Simulation summary

DFT-r2SCAN run on HfCrAl (Imma) finished: size of the Cr NMR quadrupolar coupling C_Q = 6.02 MHz, max. NQR freq. (Cr) = 3.01 MHz, electric field gradient (EFG) V_zz at aluminum nuclei = 1.74 ×10²¹ V/m², η_Q(Al) = 0.42, size of the Al NMR quadrupolar coupling C_Q = 6.17 MHz, max. NQR freq. (Al) = 1.79 MHz
DFT-r2SCAN run on PrBi2O4I (P4/mmm) finished: size of the O NMR quadrupolar coupling C_Q = 4.75 MHz, max. NQR freq. (O) = 1.30 MHz, electric field gradient (EFG) V_zz at iodine nuclei = 8.63 ×10²¹ V/m², η_Q(I) = 0.00, size of the I NMR quadrupolar coupling C_Q = 143 MHz, max. NQR freq. (I) = 43.0 MHz
r2SCAN+U+rVV10 run on NaInTiCl6 (P312) finished: size of the In NMR quadrupolar coupling C_Q = 3.23 MHz, max. NQR freq. (In) = 0.539 MHz, electric field gradient (EFG) V_zz at titanium nuclei = 0.14 ×10²¹ V/m², η_Q(Ti) = 0.00, size of the Ti NMR quadrupolar coupling C_Q = 0.837 MHz, max. NQR freq. (Ti) = 0.179 MHz
DFT-r2SCAN run on LaGaO3 (Imma) finished: size of the Ga NMR quadrupolar coupling C_Q = 2.32 MHz, max. NQR freq. (Ga) = 1.16 MHz [experiment: LaGaO3 (Pnma): quadrupole coupling = 2 MHz (for Ga, for ⁶⁹Ga, by solid-state NMR, on a powder)]
DFT-r2SCAN run on Hf3Ti4TaN8 (R-3m) finished: size of the Ta NMR quadrupolar coupling C_Q = 51.7 MHz, max. NQR freq. (Ta) = 11.1 MHz
DFT-r2SCAN run on CaZrGe2O7 (C2) finished: size of the Zr NMR quadrupolar coupling C_Q = 26.3 MHz, max. NQR freq. (Zr) = 7.28 MHz, electric field gradient (EFG) V_zz at germanium nuclei = 5.18 ×10²¹ V/m², η_Q(Ge) = 0.69, size of the Ge NMR quadrupolar coupling C_Q = 24.5 MHz, max. NQR freq. (Ge) = 3.93 MHz
r2SCAN+rVV10 run on Cs3RbK4Cl8 (R-3m) finished: size of the Rb NMR quadrupolar coupling C_Q = 8.67 MHz, max. NQR freq. (Rb) = 4.34 MHz
r2SCAN+U run on CrPaOsO6 (P-31c) finished: size of the O NMR quadrupolar coupling C_Q = 4.83 MHz, max. NQR freq. (O) = 1.41 MHz
r2SCAN+U run on Ca2Cr2O7 (C2/m) finished: size of the Cr NMR quadrupolar coupling C_Q = 12.3 MHz, max. NQR freq. (Cr) = 6.65 MHz
r2SCAN+U run on BeNiGe2O6 (C2/c) finished: size of the Ni NMR quadrupolar coupling C_Q = 17.8 MHz, max. NQR freq. (Ni) = 8.94 MHz, electric field gradient (EFG) V_zz at germanium nuclei = -6.05 ×10²¹ V/m², η_Q(Ge) = 0.46, size of the Ge NMR quadrupolar coupling C_Q = 28.7 MHz, max. NQR freq. (Ge) = 4.70 MHz
DFT-r2SCAN run on Ni2PdPt (Pmmm) finished: size of the Pd NMR quadrupolar coupling C_Q = 26.6 MHz, max. NQR freq. (Pd) = 7.48 MHz
DFT-r2SCAN run on RbNa2H3 (Immm) finished: size of the Na NMR quadrupolar coupling C_Q = 0.830 MHz, max. NQR freq. (Na) = 0.415 MHz